With PBE+D3(BJ), we obtain for neutral antisite As on the Te sublattice (site 3 of 3) in diarsenic tritelluride (As2Te3) in #12 (30-atom cell, Te-rich growth conditions) (remark: doubtful) an E_form of 0.69 eV. Calculations on a neutral O interstitial in bismuth indate (BiInO3) in #155 (simulation box of 30 atoms) with HSEsol yield a calculated widest band gap in the vicinity of the Fermi level of 1.554 eV and a calculated HOMO-LUMO energy gap ΔEHL of 0.203 eV. With DFT-PBE, we obtain for MoW2O9 in #164 (remark: doubtful: it includes the strain energy of another functional's geometry) a formation energy of -2.02 eV atom⁻¹. With DFT-PBE, we obtain for ZrWN2O2 in #7 a formation energy of -1.70 eV atom⁻¹. Calculations on the (001) surface plane of gadolinium scandium oxide (GdScO3) in #62 (10.9 Å thick) with MACE-MPA-0+D3(BJ) (machine-learned potential) yield a surface energy of 1.76 J m-2. With r2SCAN+rVV10, we obtain for Au substituting for Ru in TaRuCoAl in P4mm (1 in 8) a substitutional energy of 1.70 eV. Calculations on a neutral vacancy on the N sublattice in ε-tantalum(III) nitride in #189 (36-atom cell, Ta-rich growth conditions) with TPSS (remark: doubtful: it includes the strain energy of another functional's geometry) yield an E_form of 1.06 eV. With DFT-PBEsol, we obtain for Ti2HfCN2 in #139 a formation energy of -1.55 eV atom⁻¹. Calculations on Fe5Co in #65 with MACE-MPA-0 (machine-learned potential) yield a cell volume per atom of 11.8 Å^3/atom. Calculations on tetragonal hafnium(IV) oxide (100) (5.3 Å thick) with MS2 (remark: doubtful: it includes the strain energy of another functional's geometry) yield a surface energy of 1.95 J m-2. Calculations on a neutral O interstitial in PdAu in R-3m (under +0.8% of biaxial strain in the (0001) plane ({111} on the underlying cubic axes), 32-atom cell, Au-rich) with DFT-r2SCAN (remark: doubtful: it includes the strain energy of another functional's geometry) yield an E_form of 1.33 eV. With DFT-PBE, we obtain for B2 AlNi a cell volume per atom of 12.1 Å^3/atom. Experimentally, AlNi (Pm-3m) has a volume of 11.96 Å³/atom (diffraction). With DFT-PBEsol, we obtain for Ga4AlP5 in #160 a me* of 0.39 m_e. With DFT-PBEsol, we obtain for BaCr2As2 (101) in #139 (11.5 Å thick) (remark: not the ground state; doubtful) a net magnetic moment μ of 0.96 μB per atom. With DFT (LDA), we obtain for InGaSb2 (010) in #8 (11.4 Å thick) a work function φ of 4.50 eV. Calculations on a neutral vacancy on the O sublattice (site 2 of 2) in SrCaAl2O6 in #123 (simulation box of 30 atoms) with AM05 (remark: doubtful) yield a DOS within ~0.4 eV of EF of 0.477 states/eV per atom.